We ran HSE on ruthenium nitride (Ru2N) in P6_3/mmc and found that its mean atomic volume is 10.8 Å^3/atom. We ran Stillinger-Weber (force field) on mercury zinc telluride (Hg3ZnTe4) in Pm (under uniaxial strain of -2.4% in the [100] direction) and found that its mean atomic volume is 32.0 Å^3/atom. Experimentally, unstrained C1 V2 (Pbcn) has a volume of 10.99 Å³/atom (diffraction). When C1 V2 in P-3m1 (under uniaxial strain of +2% in the [0001] direction) is calculated with PET-OMat-S (machine-learned potential), the mean atomic volume is 11.0 Å^3/atom. When strontium niobium oxide (Sr2NbO4) in I4/mmm (under uniaxial strain of +2% in the [110] direction) is calculated with GGA-PBEsol, the mean atomic volume is 14.4 Å^3/atom. When Li2ZrGeN2O2 in Pmm2 is calculated with MACE-MPA-0 (machine-learned potential), the mean atomic volume is 10.4 Å^3/atom. When As1 C1 Ti1 W1 in P-6m2 is calculated with rVV10, the mean atomic volume is 13.7 Å^3/atom. We ran GGA-PBEsol on Br3 Fr4 I1 in Cmmm and found that its mean atomic volume is 51.7 Å^3/atom. We ran rVV10 on vanadium platinum telluride (VPtTe4) in P-3m1 and found that its mean atomic volume is 27.1 Å^3/atom. We ran r²SCAN on Ge1 La1 N1 Pt1 in P4/nmm and found that its mean atomic volume is 17.6 Å^3/atom. When Ga2 Na2 O1 Se3 in C2 is calculated with GGA-PBEsol, the mean atomic volume is 22.1 Å^3/atom. We ran r²SCAN on cesium potassium silver oxide (CsKAg2O4) in C2 and found that its mean atomic volume is 22.8 Å^3/atom. As measured, unstrained CdSe (P63mc) has a volume of 28.05 Å³/atom (diffraction). When cadmium selenide (CdSe) in R3m (under uniaxial strain of -3% in the [1-100] direction) is calculated with r²SCAN, the mean atomic volume is 28.6 Å^3/atom. As measured, Cu3Sn (Cmcm) has a volume of 14.28 Å³/atom (293 K, diffraction). We ran r²SCAN on intermetallic Cu3Sn in Immm and found that its mean atomic volume is 14.0 Å^3/atom. We ran GGA-PBEsol on intermetallic SrCaZn2Sn2 in P3m1 and found that its mean atomic volume is 24.3 Å^3/atom. We ran r²SCAN on Mg2 N4 Si1 Sn1 in I-42m (at 10 GPa) and found that its mean atomic volume is 11.4 Å^3/atom. When TiNbCN in I-4m2 is calculated with SCAN, the mean atomic volume is 10.5 Å^3/atom.